Computed values

- InTe-I: PBEsol cell volume per atom 30.5 Å3/atom; vs experiment: InTe (Fm-3m): volume 29.22 Å³/atom (diffraction)